Computed values

1. α-cesium lead bromide, ε_[110] = +2%, uniaxial: CHGNet 0.3.0 (machine-learned potential) elastic strain energy 0.281 meV per atom, stress along the uniaxial loading direction (positive for tension) 0.090 GPa
2. fcc Ir in Fm-3m: r²SCAN average volume per atom 14.2 Å³ per atom; vs measured: volume = 14.15 Å³/atom (diffraction)
3. TiPbBa$_2$O$_6$ in Fm$\bar{3}$m: GGA-PBEsol static dielectric constant κ 44.8
4. TaSn4S9Se in P3m1: PBE+D3(BJ) formation energy from the elements -0.60 eV atom⁻¹
5. Ti$_2$ZrN$_3$ in P$\bar{3}$m1, +1.5% isotropic strain within the (10$\bar{1}$0) plane: GGA-PBEsol average volume per atom 10.3 Å³ per atom
6. Cs2NaLaCl6 in P4/mmm, P4/mmm order with 33% unlike pairs: vdW-DF-cx average volume per atom 34.4 Å³ per atom
7. InGa3SeS3 in P3m1, +1.6% biaxial strain in the (0001) plane, other dimensions held: PBE+D3(BJ) mean nearest-neighbour (NN) spacing 2.442 angstrom, minimum first-shell coordination distance d$_{min}$ of S 2.391 angstrom, distance from sulfur to the furthest atom in its first coordination sphere 2.509 angstrom
8. TaPtSe4 in P2/m: r2SCAN+rVV10 (remark: doubtful: it includes the strain energy of another functional's geometry) formation energy from the elements -0.56 eV atom⁻¹
9. InScO$_3$ in P6$_3$/mmc: PBE0 theoretical band-gap energy 4.26 eV
10. 6H-silicon carbide in P6$_3$mc: HSE theoretical minimum direct band gap 4.191 eV; vs measured: SiC (3C, F-43m): smallest direct gap = 6.0 eV (298 K)
11. CuO in P42/mmc: rSCAN DOS near E$_F$ (about ±0.2 eV) 0.534 states/eV per atom, average Fermi velocity 3.096 10⁵ m/s
12. ordered ScGa$_{0.5}$Al$_{0.5}$O$_3$ in P$\bar{6}$m2: GGA-PBEsol electron effective mass m* 0.54 mₑ
13. Au$_3$Pd in Pm$\bar{3}$m, lattice parameters set to NiAu$_3$ values: SCAN DOS near E$_F$ (about ±0.2 eV) 0.315 states/eV per atom
14. sphalerite zinc telluride, (001) plane strained biaxially by +3%, remaining dimensions unchanged: GGA-PBEsol (remark: doubtful) elastic strain energy 13.52 meV per atom
15. ZrO2 in Pca21, +2.4% uniaxial strain along [001]: GGA-PBEsol average volume per atom 11.4 Å³ per atom; vs measured: unstrained ZrO2 (Pca21): volume = 11.28 Å³/atom (diffraction)
16. WC-type niobium nitride in P$\bar{6}$m2, -0.75% isotropic strain within the (11$\bar{2}$0) plane: revPBE+SOC DOS near E$_F$ (about ±0.2 eV) 0.114 states/eV per atom
17. Nb$_3$TiCN$_3$ in P4/mmm: GGA-PBEsol formation energy from the elements -1.23 eV atom⁻¹
18. NbWS2Se2 in Pm, -1.5% uniaxial strain along [010]: PBE+D3(BJ) DOS near E$_F$ (about ±0.4 eV) 0.385 states/eV per atom, elastic strain energy 2.700 meV per atom, stress along the uniaxial loading direction (positive for tension) -2.752 GPa
19. InCo$_2$ZrSc in Cmmm, under 2.5 GPa pressure: GGA-PBE average volume per atom 16.8 Å³ per atom
20. Ni$_2$FeCu$_3$O$_6$ in C2/m: PBE+U lattice constant a 5.252 angstrom, b 9.090 angstrom, c-axis lattice parameter 5.976 angstrom, angle between the a and c axes of the conventional cell 107.1 deg
21. ordered LiTa$_{0.5}$Nb$_{0.5}$O$_3$ in R3, ε_[0001] = -1.5%, uniaxial: GGA-PBEsol average volume per atom 10.4 Å³ per atom
22. ordered Hf$_{0.5}$Zr$_{0.5}$GeO$_4$ in P2, (100) plane strained biaxially by +1%, remaining dimensions unchanged: HSE06@PBE theoretical minimum direct band gap 5.320 eV
23. ordered Sn$_{0.25}$Si$_{0.25}$Ge$_{0.5}$ in P3m1, +1% isotropic strain within the (0001) plane: GFN1-xTB (tight binding) average volume per atom 25.9 Å³ per atom
24. SnCr$_3$O$_8$ in C2/m, +2.25% isotropic strain within the (001) plane: LDA (remark: doubtful: the average over energy may be far from the value at the Fermi level itself, and can even change the other way) spin polarisation near the Fermi level 88.87 %